DFT results

| Formula | Symmetry | Case | Functional | Remark | Result | measured |
|---|---|---|---|---|---|---|
| Bi1 In1 S1 | C2/m | 2D sheet, 2 layers | optB88-vdW | - | harmonic average of the effective mass of holes over crystal directions 0.159 m₀ | - |
| rutile SnO2 | - | Zn replacing Sn (Zn(Sn)), 1 in 8 | HSE | - | calculated maximum gap around the Fermi energy 2.205 eV; calculated ε(lowest unoccupied) − ε(highest occupied) 0.156 eV; net magnetic moment of the simulation cell (spin only) 2 μ_B; largest on-site spin moment 0.290 μ_B | undoped SnO2 (rutile, P42/mnm): band gap = 3.8 eV (powder, UV-vis-NIR diffuse reflectance) |
| Cs1 Cu1 La2 Se4 | Cmcm | neutral La vacancy (V(La)), 32-atom cell, from the pure elements | r²SCAN | - | formation energy 7.88 eV | - |
| Ag3 Au1 La3(100) slab | Imm2 | 5.6 Å film | r²SCAN | - | surface formation energy 0.89 J m⁻² | - |
| F6 Ir1 K1(11-20) slab | R-3m | 11.4 Å film | HISS | - | ionization potential (IP) 9.56 eV | - |
| ordered Mg2.5Zn0.5Ag | Pbam | neutral Mg vacancy (V(Mg)) (next to 4 Ag, 8 Mg and 2 Zn), 32-atom cell | r2SCAN+rVV10 | - | DOS within ~0.4 eV of EF 0.284 states/eV per atom | - |
| Ge1 Ir4 La2 Sn3 | P-4m2 | neutral H in an interstitial position (H(i)), 30-atom cell | r²SCAN | - | largest displacement magnitude among host-lattice atoms 0.175 Å | - |
| SnSe | P21/m | sheet, 4 layers | EV93 | doubtful: the cells may differ in a second way, such as a distortion that only some of them made, so their differences needn't come from the stated change | ionization potential (IP) 3.75 eV | SnSe (orthorhombic (GeS-type, Pnma)): ionisation energy = 4.92 eV ((100) face, XPS secondary cut-off) |
| Au2 Ir1 Zn5 | I4/mmm | - | MACE-MPA-0 (machine-learned potential) | - | single-crystal elastic constant C44 52.48 GPa; isotropic Poisson ratio (VRH) 0.370; polycrystalline longitudinal sound velocity 3.765 km s⁻¹; transverse elastic wave velocity in the polycrystal 1.712 km s⁻¹; Debye temperature (elastic) 232.9 K | - |
| Al4 O7 Sr1 | C2/c | Rb replacing Sr (Rb(Sr)), 1 in 4 | HSE | - | a-axis lattice constant 13.13 Å; length of lattice vector b 9.189 Å; c lattice constant 5.535 Å; avg. dopant–NN distance (7 neighbors) 2.831 Å; volume change per atom 2.346 % | - |
| Mn1 N4 P1 Zn2 | Fmm2 | In replacing Zn (In(Zn)), 1 in 8 | HSE | - | calculated maximum gap around the Fermi energy 1.551 eV; calculated ε(lowest unoccupied) − ε(highest occupied) 0.000 eV | - |
| Cu4 Hf3 In4 Pd4 Zr1 | P-43m | - | r²SCAN | - | volume 16.9 A^3/atom | - |